Simulation summary

Q: What does DFT-LDA give for the (001) surface plane of nickel (Fm-3m, No. 225) (21.1 Å film) (remark: doubtful: it includes the strain energy of another functional's geometry)?
A: The γ_surf is 3.1 J/m^2.
Experiment gives Ni (Fm-3m) a mean surface energy of 1.9 J/m².

Task: estimate the GGA-PBEsol result for the v_Al^{0} defect (site 1 of 5) in Ti3TaAl8 (Cm, No. 8) (24-atom cell).
Answer: mean radial displacement of the defect's first coordination shell (positive outward) -0.024 Å and largest displacement magnitude among host-lattice atoms 0.093 Å

Task: estimate the vdW-DF result for the (10-10) surface plane of C14 YOs2 (13.6 Å film) (remark: doubtful: it includes the strain energy of another functional's geometry).
Answer: γ_surf 2.1 J/m^2

Q: What does r²SCAN give for the Cl_O defect (site 2 of 2) in SnSiO4 (C2221, No. 20) (12.5% Cl)?
A: The total spin moment ms of the cell is 1 μ_B and the largest on-site spin moment is 0.420 μ_B.

Task: estimate the PBE+D3(BJ) result for the Cu_Sn defect in alpha-tin(II) oxide (under -0.75% of biaxial strain in the (001) plane, 1 in 16).
Answer: electronic DOS in a window of about ±0.4 eV centered on the Fermi energy 0.110 states/eV per atom, spin polarization near EF -38.78 %, total spin moment ms of the cell 0.803 μ_B and largest on-site spin moment 0.472 μ_B

Q: What does GGA-PBE give for an atomically thin sheet of BiSbTe2Se?
A: The alloy formation energy referenced to the corresponding Bi2Te2Se and Sb2Te2Se sheets is 1.297 meV atom⁻¹.

Q: What does r²SCAN+rVV10 give for a (100) film of ZrO2 (about 8 Å thick)?
A: The computed direct band gap is 4.038 eV.

Q: What does r²SCAN+D4 give for the P_N^{0} defect in Ga4NP3 (P-4m2, No. 115) (32-atom cell, from the pure elements)?
A: The defect formation enthalpy ΔHf is -0.7 eV.

Task: estimate the GGA-PBE result for the (001) surface plane of aluminium nitride (Fm-3m, No. 225) (6.1 Å film).
Answer: γ_surf 1.3 J/m^2

Q: What does r²SCAN give for the (010) surface plane of TaNbW2O8 (Cmm2, No. 35) (10.5 Å film)?
A: The computed E_gap is 0.0 eV.

Task: estimate the GGA-PBE result for SnPb2Ge8Si3 (Cm).
Answer: volume per atom 26 A^3/atom

Task: estimate the PBEsol+D3(BJ) result for the (110) surface plane of rock-salt strontium monoselenide (Fm-3m, No. 225) (13.2 Å film).
Answer: E_vac − E_CBM 2.4 eV
In experiments on SrSe (Fm-3m), the electron affinity is 1.77 eV (temperature dependence of conductivity and thermionic emission).

Task: estimate the SevenNet-l3i5 (machine-learned potential) result for Ge3Sn4Si (Cm).
Answer: ΔE_mix vs. Cm Ge3Si5 and Cm Ge3Sn5 26.50 meV atom⁻¹

Task: estimate the GGA-PBE result for the (100) surface of SrLaGaO4 (I4mm) (9.6 Å film) (remark: doubtful: it includes the strain energy of another functional's geometry).
Answer: γ_surf 1.1 J/m^2

Task: estimate the PBE+D3(BJ) result for a sheet of Ga2TeSe (P63mc) (1 layer).
Answer: average nearest-neighbor distance 2.519 Å, thickness between the outermost atoms 4.919 Å and a 3.933 Å

Q: What does GGA-PBEsol give for the N_O defect (next to 2 Hf) in hafnium zirconate (P-4m2, No. 115) (under -1% of biaxial strain in the (001) plane, 12.5% N)?
A: The a is 3.533 Å, the unit-cell parameter c is 5.209 Å, the average distance from the impurity site to the 2 nearest atoms is 2.136 Å and the volumetric strain based on volume per atom is 0.416 %.

Q: What does MACE-MPA-0 (machine-learned potential) give for CsAuICl2 (Fmmm)?
A: The frequency of the highest optical mode at Γ in the computed cell is 315.7 cm⁻¹.

Q: What does GGA-PBEsol give for the (110) surface plane of bismuth orthotantalate (I41/amd, No. 141) (5.3 Å film)?
A: The γ_surf is 0.6 J/m^2.

Q: What does r²SCAN give for Ti2NbVN4 (Pmmm, No. 47)?
A: The E_form is -1.6 eV atom⁻¹.

Q: What does r²SCAN+rVV10 give for the (100) surface plane of SiGe (Iba2, No. 45) (13.5 Å film, hydrogen-capped)?
A: The E_vac − E_CBM is 4.2 eV.

Task: estimate the GGA-PBE result for the Bi_Si defect in Cu2HgSiSe4 (I-4, No. 82) (1 in 4).
Answer: computed energy gap between occupied and unoccupied states 0.000 eV

Task: estimate the rSCAN result for the (001) surface plane of VCr2O6 (P42/mnm, No. 136) (17.1 Å film) (remark: doubtful: it includes the strain energy of another functional's geometry).
Answer: γ_surf 1.7 J/m^2

Q: What does PET-OMAD-S (machine-learned potential) give for Sc3InGaN5 (Cm)?
A: The volume per atom is 11 A^3/atom.

Task: estimate the GGA-PBE result for the (11-20) surface plane of carborundum (P-6m2, No. 187) (9.3 Å film).
Answer: valence band maximum below the vacuum level 5.0 eV
When SiC (cubic, F-43m) is measured, the ionisation energy is 7 eV (photoemission threshold).

Q: What does TPSS give for an atomically thin sheet of In2SeS (P3m1, No. 156) (2 layers)?
A: The computed E_gap is 1.4 eV.

Q: What does PET-MAD-S 1.6 (machine-learned potential) give for the (010) surface of TlVO3 (Pbcm) (16.4 Å film)?
A: The γ_surf is 0.3 J/m^2.

Task: estimate the GGA-PBEsol result for the (100) surface of WMoN2 (Imm2) (4.3 Å film).
Answer: electronic DOS in a window of about ±0.2 eV centered on the Fermi energy 0.658 states/eV per atom

Q: What does DFT-LDA give for a (010) thin film of silicon(IV) oxide (about 9 Å thick, with S for the outermost O)?
A: The E_vac − E_CBM is 5.4 eV.

Task: estimate the optB88-vdW result for the (001) surface plane of TiGeO4 (P21/c, No. 14) (9.8 Å film).
Answer: valence band maximum below the vacuum level 7.0 eV

Task: estimate the MACE-MPA-0 (machine-learned potential) result for NaLiTaNbO6 (R3, No. 146).
Answer: isotropic shear modulus μ (Hill approximation) 56.15 GPa, isotropic Young's modulus in the Voigt–Reuss–Hill (VRH) scheme 139.7 GPa, C11 170.9 GPa, C12 39.80 GPa, C13 52.05 GPa and C33 190.1 GPa

Q: What does GGA-PBEsol give for C substituting for N (next to 6 Nb) in Nb3VN4 (P-6m2) (25% C)?
A: The electronic DOS in a window of about ±0.4 eV centered on the Fermi energy is 0.368 states/eV per atom.

Task: estimate the PBE+D3(BJ) result for an atomically thin sheet of SnGeSe4 (P2/m, No. 10) (1 layer).
Answer: cleavage energy 0.4 J/m^2